PET-MAD-S 1.6+D3(BJ) (machine-learned potential) gives ordered Na0.5Li0.5SbF6 [R-3m] an atomic volume of 16.1 Å³ per atom. LDA gives LiPbAlAs2 [Pmmm] an atomic volume of 24.3 Å³ per atom. AM05 gives Be12Pt [I4/mmm] an atomic volume of 8.3 Å³ per atom. PET-OMat-S (machine-learned potential) gives Pb6SSe2Te3 [P3m1] (remark: doubtful: it relaxed to a cell whose proportions differ from the given one's by over 8%) an atomic volume of 42.2 Å³ per atom. PET-OMat-S (machine-learned potential) gives Pd2PSb2Br [P21] an atomic volume of 21.7 Å³ per atom. PBE+D3(BJ) predicts that In3AlSb3As [Pm] has an atomic volume of 31.7 Å³ per atom. As measured, unstrained VO2 (P42/mnm) has a volume of 9.77 Å³/atom (diffraction). PBEsol predicts that rutile VO2 [P42/mnm] (-3.6% uniaxial strain along [001]) has an atomic volume of 9.6 Å³ per atom. r2SCAN predicts that CaAl2HfO6 [R32] (at 10 GPa) has an atomic volume of 9.3 Å³ per atom. PET-MAD-S 1.6 (machine-learned potential) gives CdSnSSe [P4/mmm] an atomic volume of 23.7 Å³ per atom. PBEsol gives AlNbO4 [P-4m2] an atomic volume of 9.7 Å³ per atom. LDA gives SnGeO4 [P-3m1] an atomic volume of 11.9 Å³ per atom. PET-OMat-S (machine-learned potential) predicts that ordered Mg0.25Cd0.75S [Amm2] (ε_[001] = -3%, uniaxial) has an atomic volume of 25.2 Å³ per atom. PBE gives In4AlPAs4 [I4mm] an atomic volume of 22.8 Å³ per atom. LDA predicts that ordered W0.5Mo0.5SeTe [P-6m2] has an atomic volume of 21.4 Å³ per atom. As measured, PbTiO3 (P4mm) has a volume of 12.68 Å³/atom (298 K, diffraction). SevenNet-l3i5 (machine-learned potential) gives tetragonal perovskite PbTiO3 an atomic volume of 14.1 Å³ per atom. PBEsol predicts that LuGaPAs [Pmm2] has an atomic volume of 25.5 Å³ per atom.